compound, symmetry, system, method, remark, result, experimental value
Ga₆P₃Sb₂As(100) slab, No. 5, t_film = 12.3 Å, DFT (PBE), -, CBM depth below vacuum 4.03 eV, -
PdPt₃Ge₂Si₂, No. 6, -, DFT (PBEsol), doubtful: it includes the strain energy of another functional's geometry, formation energy from the elements -0.55 eV/atom, -
GaB2As3, P3m1, "Cd substituting for B (site 1 of 4), 1 in 16", r2SCAN meta-GGA, -, a-axis length 3.612 angstrom; length of lattice vector c 18.08 angstrom; ⟨d⟩ from the doped site to its 4 NNs 2.474 angstrom; volumetric strain based on volume per atom 2.814 %, -
WZrSi₂(010) slab, No. 26, t_film = 10.0 Å, DFT (PBE), -, calculated band gap E_g 0.00 eV, -
PtNiAl₂(110) slab, No. 47, t_film = 8.5 Å, DFT (PBEsol), doubtful, mean density of states in a window of roughly ±0.2 eV centred on E_F 0.501 states/eV per atom, -
In₃PAs₂, No. 156, -, PET-OMAD-S (machine-learned potential), -, formation energy from the elements -0.19 eV/atom, -
skippenite (Bi2Se2Te), R-3m, -, PBE+D3(BJ), -, calculated band gap E_g 0.54 eV, "Bi2Se2Te (alloy, R-3m): band gap 0.25 eV (ARPES at 10-80 K)"
Cu2Ga2S3Se, C2, "neutral Cu-on-Ga antisite, 32-atom cell, from the pure elements", MACE-MPA-0 (machine-learned potential), -, ΔE_f 1.19 eV, -
RbGdS₂(11-20) slab, No. 166, t_film = 6.1 Å, DFT (PBEsol), -, surface energy γ 0.73 J/m^2, -
GeSiO4, P21, -, PET-MAD-S 1.6 (machine-learned potential), -, atomic volume 14.5 Å3/atom, -
B2 nickel monoaluminide, -, "tin-for-aluminum substitution, substitution level 1/16", DFT (PBEsol), -, a-axis length 2.880 angstrom; ⟨d⟩ from the doped site to its 8 NNs 2.557 angstrom; volumetric strain based on volume per atom 1.909 %, -
rock-salt HfN, Fm-3m, "(001) surface, 13.5 Å film", rVV10, -, electron work function 2.72 eV, HfN (Fm-3m): work function 3.7 eV
MgZn₃O₄, No. 8, -, PBE0@PBE, -, calculated direct band gap 3.851 eV, "Mg0.25Zn0.75O (alloy, wurtzite, P63mc): band gap 3.8 eV (film, 300 K, optical absorption)"
barium triselenide (BaSe₃), No. 113, "neutral selenium vacancy (6-fold site), 32-atom supercell", r2SCAN meta-GGA, -, average outward breathing displacement of the defect's nearest neighbours -0.718 angstrom; displacement d_max of the most displaced host atom 0.785 angstrom, -
YSc₃In₂N₆, No. 12, -, PET-OMat-S (machine-learned potential), -, atomic volume 12.6 Å3/atom, -
YAgSe₂(11-20) slab, No. 156, t_film = 8.3 Å, HSE06@PBE, -, CBM depth below vacuum 3.02 eV, -